At the HSE06 level, Li4HF3 in Pm-3m, No. 221 (+1.5% strain applied along the [111] axis) shows a theoretical band gap of 8.55 eV.
According to CAM-B3LYP, MgHg2S3 in Cc, No. 9 (-2.4% strain applied along the [010] axis) has a theoretical band gap of 4.18 eV.
According to HSE06, chalcopyrite AgAlS2 in I-42d, No. 122 has a theoretical band gap of 3.18 eV. Measurements on AgAlS2 (I-42d) find a band gap of 3.13 eV (chalcopyrite).
At the HSE12s level, NiAg2Cu2Ir2 in P1, No. 1 (P1 site ordering, fraction of unlike pairs = 46%) shows a theoretical band gap of 0.00 eV.
According to MS2, FrCrTe2 in R-3m (on the lattice of FrCrSe2) (remark: doubtful: the gap is so narrow that the bands may be crossed or inverted) has a theoretical band gap of 0.12 eV.
According to GLLB-SC, wurtzite ZnSe (-2.25% strain applied along the [1-100] axis) has a theoretical band gap of 2.15 eV. Measurements on unstrained ZnSe (wurtzite, P63mc) find a band gap of 2.8 eV.
At the HSE06 level, In4B2Sb3As3 in P-4m2, No. 115 shows a theoretical band gap of 0.00 eV.
According to DSH, Pb2CdZnSe4 in Pm (at 0.5 GPa) has a theoretical band gap of 2.12 eV.
According to LDA, MoAsP in Pca21 has a theoretical band gap of 0.00 eV.
According to PBEsol+DMFT, Ta2TiWCo8 in P-4m2, No. 115 (pressure: 8 GPa) has a theoretical band gap of 0.00 eV.
According to optPBE-vdW, K2Mg2SbBi in P21/m, No. 11 has a theoretical band gap of 0.87 eV.
According to r2SCAN, BaMgAu2Zn in F222, No. 22 (chemically ordered, F222) has a theoretical band gap of 0.00 eV.
At the HSE06+D3(BJ) level, Pt5S3Se6Te in P3m1, No. 156 shows a theoretical band gap of 0.00 eV.
According to r2SCAN, a two-dimensional (2D) nanosheet of HfZrTi2Se8 (uniaxial strain ε_yy = +1%, y in-plane and ⊥ shortest lattice vector) has a theoretical band gap of 0.26 eV.
According to GW (G0W0@r2SCAN), NaCuBi2O2S2 in P-4m2, No. 115 has a theoretical band gap of 1.37 eV.
According to HSE06, Ca2NiN2 in C2/m, No. 12 (+1% strain applied along the [010] axis) (remark: doubtful) has a theoretical band gap of 0.68 eV.
According to HSE06, LaY2O4 in Cmcm (-0.75% biaxial strain in the (001) plane) has a theoretical band gap of 0.00 eV.
At the HSEsol level, Co5Ni in Cmmm, No. 65 (+0.8% strain applied along the [100] axis) shows a theoretical band gap of 0.00 eV.
According to r2SCAN+rVV10, Nb3Ru6AlAg2 in Immm, No. 71 has a theoretical band gap of 0.00 eV.
At the HSE06 level, In in R-3m shows a theoretical band gap of 0.00 eV. Experiment gives In (I4/mmm) a band gap of 0 eV (a metal, no gap).
According to MS1, VPd4Au3 in Fmmm, No. 69 has a theoretical band gap of 0.00 eV.
According to r2SCAN, Zr6RuCd2 in P-62m, No. 189 has a theoretical band gap of 0.00 eV.
At the r2SCAN level, Cd7S5SeTe in R3m, No. 160 (pressure: 4.5 GPa) shows a theoretical band gap of 0.00 eV.
According to HSE06, triclinic double perovskite Sr2MgMoO6 has a theoretical band gap of 3.60 eV. Experiment gives it an optical gap of 2.7 eV (at room temperature, from the onset of optical absorption).
According to HSEsol, a sheet of SnZrS2Se2 has a theoretical band gap of 0.00 eV.
According to HSE06+D3(BJ), C2H6Hg in P21/c has a theoretical band gap of 5.18 eV.
At the HSE12s level, MgAgAs-type ErNiSb (+2% (110) biaxial strain) shows a theoretical band gap of 0.00 eV.
According to non-SCC DFTB+LJ (tight binding), Chevrel-phase Mo3S4 (-2.25% strain applied along the [1-100] axis) (remark: doubtful: the cell isn't fully relaxed) has a theoretical band gap of 0.12 eV. In experiments on unstrained Mo3S4 (Mo6PbS8 type, R-3), the band gap is 0 eV (a metal, no gap).
At the DD-r2SCANH level, InAlS2Se in Cmc21, No. 36 shows a theoretical band gap of 3.08 eV.
At the LDA level, ZrRuMnAl in F-43m (+1.6% uniaxial strain along [001]) shows a theoretical band gap of 0.00 eV.
According to DD-r2SCANH, Sr2MgTe3 in P-3m1 (P-3m1 order with 17% unlike pairs) has a theoretical band gap of 2.35 eV.
According to r2SCAN, Rb2KNaCu2P2 in Pm, No. 6 has a theoretical band gap of 1.24 eV.